Calculated properties

SevenNet-0 (machine-learned potential) gives Ba2Cu4Zn3Ga (P-4m2) a volume of 20.9 Å³/atom.

PBEsol gives YNa₂KCl₆ (R3, No. 146) (+3% biaxial strain parallel to (0001)) a volume of 28.3 Å³/atom.

EAM (force field) gives A15 Ta3Au (Pm-3n) (+2.4% uniaxial strain along [110]) a volume of 19.0 Å³/atom. When unstrained Ta3Au (Pm-3n) is measured, the volume is 17.78 Å³/atom (diffraction).

r²SCAN predicts that Zn₃Hg₂MgTe₆ (Pmm2, No. 25) (at p = 2 GPa) has a volume of 30.3 Å³/atom.

HSE06 predicts that FeRb₃O₄ (I4/mmm, No. 139) has a volume of 20.3 Å³/atom.

PBEsol gives ScAuAl (P-62c) (+1.6% biaxial strain in the (10-10) plane) a volume of 18.4 Å³/atom.

PET-OMat-S (machine-learned potential) gives ordered PtGe₀.₅Si₀.₅ (P4/nmm, No. 129) a volume of 15.7 Å³/atom.

PET-OMat-S (machine-learned potential) gives ordered Sn₁.₅GeSi₀.₅N₄ (R3m, No. 160) (+1% uniaxial strain parallel to [11̄00]) a volume of 11.6 Å³/atom.

r2SCAN+D3(BJ) gives AgCl₄ (C2/m, No. 12) a volume of 27.5 Å³/atom.

r²SCAN gives Mg4Ge3Se5Te2 (R3m) (-1% biaxial strain in the (0001) plane) a volume of 22.5 Å³/atom.

PBEsol predicts that MoNbN₂ (Pmma, No. 51) has a volume of 10.2 Å³/atom.

r²SCAN predicts that PbW₃ (Pm3̄n, No. 223) (+1.5% biaxial strain parallel to (111)) has a volume of 17.5 Å³/atom.

HSE06 predicts that Al₄PtGe (P4/mmm, No. 123) has a volume of 17.8 Å³/atom.

SevenNet-0 (machine-learned potential) predicts that ScMgNO (Pbcm, No. 57) has a volume of 12.5 Å³/atom.

LAK gives SnSiAs2 (I-42d) (remark: doubtful: it relaxed to a cell whose proportions differ from the given one's by over 8%) a volume of 26.8 Å³/atom.

PET-OMat-S (machine-learned potential) predicts that CoAg6Al (P4/mmm) (remark: not the ground state) has a volume of 16.7 Å³/atom.

PET-MAD-S 1.6 (machine-learned potential) predicts that Ga₂Y₂Ge₂N (I4/mmm, No. 139) has a volume of 18.4 Å³/atom.

PET-OMAD-S (machine-learned potential) predicts that Sn₄Au₅AgSb₄ (P1̄, No. 2) (at p = 2 GPa) has a volume of 23.2 Å³/atom.

r²SCAN predicts that Zn₂MgPbTe₄ (P3m1, No. 156) has a volume of 33.8 Å³/atom.

SevenNet-0 (machine-learned potential) gives ErRbS₂ (R3̄m, No. 166) a volume of 27.2 Å³/atom. As measured, it has a volume of 26.67 Å³/atom (293 K, diffraction).

MS-PBEl gives NbS (Fm-3m) a volume of 15.9 Å³/atom. When NbS (P-6m2) is measured, the volume is 15.55 Å³/atom (diffraction).

PBEsol gives Sc6AlN7 (I4/mmm) (at 4.5 GPa) a volume of 10.6 Å³/atom.

HSE06 gives ordered BaZnSe₁.₅S₀.₅ (P1, No. 1) a volume of 34.7 Å³/atom.

PET-OMat-S (machine-learned potential) gives RbTiBr3 (P63/mmc) a volume of 31.5 Å³/atom.